First-principles data

VW2NbSi8 (space group P4/mmm) by BEEF-vdW -> volume per atom 13.7 Å³ per atom
tetragonal Sr2PdAgN (space group P4/mmm) by DFT (PBEsol) (remark: doubtful) -> Drude plasma energy ħω_p averaged over directions 3.212 eV
tetragonal MgAgSn2 (space group P4/mmm) by DFT (PBEsol) -> DOS within ~0.2 eV of E_F 0.353 states/eV per atom, mean Fermi speed 10.47 10⁵ m/s, VRH shear modulus G 12.58 GPa, aggregate Young's modulus Y (VRH) 35.35 GPa, C11 75.75 GPa, C12 59.38 GPa
trigonal WSn2S5Te (space group P3m1) by DFT-LDA -> DOS within ~0.2 eV of E_F 0.170 states/eV per atom
rhombohedral ScZn3GaS6 (space group R3m) by HSE06 hybrid DFT -> calculated smallest direct gap 0.680 eV, orientationally averaged effective hole mass (harmonic average) 0.503 m_e
SnB2TiS6 (space group R-3) by HSE06 hybrid DFT -> cell parameter a 5.980 Å, length of lattice vector c 19.62 Å, theoretical density 3.121 g cm⁻³, average nearest-neighbor distance 1.982 Å, shortest bond length from S to its first coordination sphere 1.812 Å, first-shell S bond distance (max.) 1.812 Å
VPd2Zn (space group P4/mmm) by r2SCAN meta-GGA -> ρλ perpendicular to the c-axis 10.09 10⁻¹⁶ Ω m², c-axis resistivity scaling figure of merit (ρ_0λ) 10.39 10⁻¹⁶ Ω m²
rhombohedral ZrNbAl3Ga (space group R3m) by r2SCAN meta-GGA -> volume per atom 16.4 Å³ per atom
MgGeAs2O8 (space group C2/m) by WC -> conduction-band effective mass 0.38 m_e
Zn2Cd3S2Te3 (space group Imm2) by HSE06 hybrid DFT -> volume per atom 28.6 Å³ per atom
K3MgZnBiO6 (space group C2) by DFT (PBEsol) (remark: doubtful) -> orientationally averaged effective hole mass (harmonic average) 2.610 m_e
heazlewoodite-type nickel subselenide by r2SCAN meta-GGA -> electrical resistivity at 300 K 16.7 uOhm cm
orthorhombic Ti3WCN (space group Imm2) by DFT-LDA (remark: doubtful: it includes the strain energy of another functional's geometry) -> E_f -0.94 eV atom⁻¹
triclinic BiSb3P4O4 (space group P1) by r2SCAN+D3(BJ) -> frequency of the lowest Γ-point optical mode (negative values denote imaginary frequencies) 44.07 cm-1
tetragonal TaZnGaSi (space group I-4m2) by MACE-MPA-0 (machine-learned potential) -> E_f -0.14 eV atom⁻¹
NaCuSe (space group Cmcm), at 8 GPa by r2SCAN meta-GGA (remark: without LO-TO splitting) -> highest-frequency Γ mode without LO–TO splitting 331 cm-1
rhombohedral CsIrTe2 (space group R-3m) by SevenNet-l3i5 (machine-learned potential) -> VRH shear modulus G 18.08 GPa, aggregate Young's modulus Y (VRH) 48.19 GPa, C11 83.63 GPa, C12 30.76 GPa, C13 34.07 GPa, C33 68.28 GPa
orthorhombic BeZn3Se2Te2 (space group Pmm2), at a pressure of 3 GPa by DFT (PBEsol) (remark: without LO-TO splitting) -> highest-frequency Γ mode without LO–TO splitting 498 cm-1
monoclinic diindium trisulfide (space group C2/m), biaxially strained by +1% in the (001) plane by PET-OMat-S+D3(BJ) (machine-learned potential) -> volume per atom 23.1 Å³ per atom [experimental value: unstrained In2S3 (R-3c): volume = 21.83 Å³/atom (diffraction)]
Pd2PtAl (space group P4/mmm) by HSE06 hybrid DFT -> E_f -0.72 eV atom⁻¹
triclinic AgCuCdSnSeS3 (space group P1) by DFT (PBEsol) -> bulk elastic modulus 65 GPa
tetragonal CuCd2GaTe4 (space group I-42m) by DFT (PBEsol) -> volume per atom 30.3 Å³ per atom
AgAuSn (space group F-43m) by DFT (PBEsol) (remark: without LO-TO splitting) -> highest-frequency Γ mode without LO–TO splitting 141 cm-1
rhombohedral Li4NCl (space group R-3m), biaxially strained by +0.5% in the (0001) plane by rev-vdW-DF2 -> E_strained − E_unstrained 0.208 meV/atom, mean in-plane normal stress in the tension-positive convention 0.514 GPa